DFT results

| Formula | Symmetry | System | Method | Atomic volume [Å³ per atom] | measured |
|---|---|---|---|---|---|
| B1 KBr | - | at 3 GPa | LDA | 28.8 | KBr (Fm-3m) at ambient pressure: volume 35.69 Å³/atom (diffraction) |
| NbZr3Si4 | Pmmm | - | PBEsol | 17.1 | - |
| Ta4NbCr3C4 | Pm | - | r2SCAN | 12.4 | - |
| PdAl | R-3m | - | r2SCAN | 14.6 | - |
| PbSbAsO6 | P312 | - | r2SCAN | 13.6 | - |
| LaAgOTe | P3m1 | - | r2SCAN | 26.0 | - |
| WRuP2Cl2 | P-6m2 | - | rev-vdW-DF2 | 17.5 | - |
| Pt7Sb | Fm-3m | - | PET-OMAD-S (machine-learned potential) | 15.6 | - |
| NaCdSb | Pnma | -1.2% biaxial strain in the (100) plane | PBEsol | 25.9 | - |
| TaW2PtSe8 | P-6m2 | - | PBE+D3(BJ) | 20.4 | - |
| FeSi-type RuSi | P213 | - | PET-OMat-S (machine-learned potential) | 13.3 | - |
| ordered In0.5Ga0.25Al0.25As | P3m1 | - | PBEsol | 25.5 | - |
| Ti2CN | P-3m1 | +1.5% uniaxial strain along [0001] | GFN1-xTB (tight binding) | 9.7 | - |
| Rb2PbPBr | Cmmm | - | PET-OMAD-S (machine-learned potential) | 37.4 | - |
| rock-salt PbSe | Fm-3m | - | MS2 | 28.9 | volume 28.45 Å³/atom (120 K, diffraction) |
| ordered Ta0.5Nb0.5P | P-6m2 | - | r2SCAN | 15.9 | - |